Computed values

* YIn$_3$S$_6$ in P2$_1$/m, no. 11: r2SCAN+rVV10, at 300 K with vibrations equilibrium volume at 300 K (r2SCAN + phonons) 21.70 Å³ per atom
* Y$_2$SbSe in Pmmn, no. 59: r2SCAN+rVV10, at 300 K with vibrations equilibrium volume at 300 K (r2SCAN + phonons) 26.91 Å³ per atom
* Cd$_2$SnSiAs$_4$ in I$\bar{4}$, no. 82: r2SCAN+rVV10, at 300 K with vibrations equilibrium volume at 300 K (r2SCAN + phonons) 25.92 Å³ per atom
* MnP-type platinum monogermanide: r2SCAN, at 300 K with vibrations equilibrium volume at 300 K (r2SCAN + phonons) 16.61 Å³ per atom [measured: volume 16.08 Å³/atom (diffraction)]
* Ba$_{10}$Bi$_4$O$_3$ in I4/mmm, no. 139: r2SCAN+rVV10, at 300 K with vibrations equilibrium volume at 300 K (r2SCAN + phonons) 34.38 Å³ per atom
* rock-salt scandium antimonide: r2SCAN+rVV10, at 300 K with vibrations equilibrium volume at 300 K (r2SCAN + phonons) 25.41 Å³ per atom [measured: volume 24.87 Å³/atom (diffraction)]
* Ta5W4 in I4/mmm: r2SCAN, at 300 K with vibrations equilibrium volume at 300 K (r2SCAN + phonons) 17.07 Å³ per atom
* scheelite-type SrMoO4 in I41/a: r2SCAN, at 300 K with vibrations equilibrium volume at 300 K (r2SCAN + phonons) 14.83 Å³ per atom [measured: volume 14.59 Å³/atom (diffraction)]
* V$_4$SiC$_2$ in Cmcm, no. 63: r2SCAN, at 300 K with vibrations equilibrium volume at 300 K (r2SCAN + phonons) 10.96 Å³ per atom
* Ca$_8$Y$_7$Bi$_8$GaSe$_{32}$ in Cm, no. 8: r2SCAN, at 300 K with vibrations equilibrium volume at 300 K (r2SCAN + phonons) 29.19 Å³ per atom
* Zr$_2$InN MAX phase: r2SCAN, at 300 K with vibrations equilibrium volume at 300 K (r2SCAN + phonons) 17.64 Å³ per atom
* SmAsO4 in I41/a: r2SCAN, at 300 K with vibrations equilibrium volume at 300 K (r2SCAN + phonons) 12.40 Å³ per atom
* Bi$_6$WO$_{12}$ in R$\bar{3}$, no. 148: r2SCAN+rVV10, at 300 K with vibrations equilibrium volume at 300 K (r2SCAN + phonons) 15.31 Å³ per atom
* CrSi2-type tantalum digermanide: r2SCAN, at 300 K with vibrations equilibrium volume at 300 K (r2SCAN + phonons) 16.18 Å³ per atom [measured: volume 15.79 Å³/atom (diffraction)]
* 9R-barium manganite: r2SCAN, at 300 K with vibrations equilibrium volume at 300 K (r2SCAN + phonons) 13.06 Å³ per atom [measured: volume 12.93 Å³/atom (diffraction)]
* La$_2$Au$_3$Sb in Pmm2, no. 25: r2SCAN+rVV10, at 300 K with vibrations equilibrium volume at 300 K (r2SCAN + phonons) 25.59 Å³ per atom
* TaBSe in R$\bar{3}$m, no. 166: r2SCAN+rVV10, at 300 K with vibrations equilibrium volume at 300 K (r2SCAN + phonons) 15.17 Å³ per atom
* ScGe$_3$ in Cmcm, no. 63: r2SCAN, at 300 K with vibrations equilibrium volume at 300 K (r2SCAN + phonons) 18.74 Å³ per atom
* Ti$_2$GaN in P6$_3$/mmc, no. 194: r2SCAN, at 300 K with vibrations equilibrium volume at 300 K (r2SCAN + phonons) 13.03 Å³ per atom
* NaCl-type manganese mononitride: r2SCAN, at 300 K with vibrations equilibrium volume at 300 K (r2SCAN + phonons) 9.30 Å³ per atom
* YMgGa in P$\bar{6}$2m, no. 189: r2SCAN, at 300 K with vibrations equilibrium volume at 300 K (r2SCAN + phonons) 22.78 Å³ per atom [measured: volume 22.47 Å³/atom (293 K, diffraction)]
* HfTaC$_2$ in R$\bar{3}$m, no. 166: r2SCAN, at 300 K with vibrations equilibrium volume at 300 K (r2SCAN + phonons) 11.82 Å³ per atom
* SrGd2O4 in Pnma: r2SCAN, at 300 K with vibrations equilibrium volume at 300 K (r2SCAN + phonons) 15.33 Å³ per atom [measured: volume 15.12 Å³/atom (diffraction)]
* Nb$_3$Si$_2$ in P4/mbm, no. 127: r2SCAN, at 300 K with vibrations equilibrium volume at 300 K (r2SCAN + phonons) 15.99 Å³ per atom